First-principles data

Measurements on SnPt (P63/mmc) find a volume of 19.81 Å³/atom (diffraction).
Q: What does r2SCAN+SOC give for NiAs-type SnPt in P6₃/mmc?
A: The volume per atom is 20.2 Å³/atom.

Q: What does PET-MAD-S 1.6 (machine-learned potential) give for strontium gallium silicide (SrGa₃Si) in I4mm?
A: The elastic modulus C11 is 58.12 GPa, the elastic modulus C12 is 67.89 GPa, the elastic modulus C13 is 34.48 GPa, the elastic modulus C33 is 92.62 GPa and the elastic modulus C44 is 32.90 GPa.

Q: What does r2SCAN+D3(BJ) give for Pd₃TeSe₅ in P3m1?
A: The theoretical density is 7.607 g cm⁻³, the nearest-neighbor distance averaged over all atoms is 2.550 Å, the cell length a is 3.807 Å, the cell parameter along the c axis is 14.64 Å and the ⟨d⟩ from the Pd site to its 6 NNs is 2.555 Å.

Q: What does DFT-PBEsol give for intermetallic Y₃Al in Pm3̄m?
A: The cell length a is 4.714 Å, the theoretical density is 4.657 g cm⁻³ and the nearest-neighbor distance averaged over all atoms is 3.333 Å.

Q: What does DFT-PBEsol give for SnSSe in Cc (remark: without LO-TO splitting)?
A: The ω_max(Γ) is 334 1/cm.

Task: estimate the HSE06+D3 result for Al₂Se₂ClBr in Cm (on the lattice of Al2Te2ClBr).
Answer: calculated band gap 3.81 eV

Experiment gives Ni2In (P63/mmc) a volume of 12.97 Å³/atom (diffraction).
Q: What does DFT-HSE06 give for intermetallic Ni₂In in Fd3̄m?
A: The volume per atom is 13.6 Å³/atom.

Task: estimate the DFT-PBEsol result for Zn2GaAl in C2/m (at 16 GPa) (remark: without LO-TO splitting).
Answer: ω_max(Γ) 335 1/cm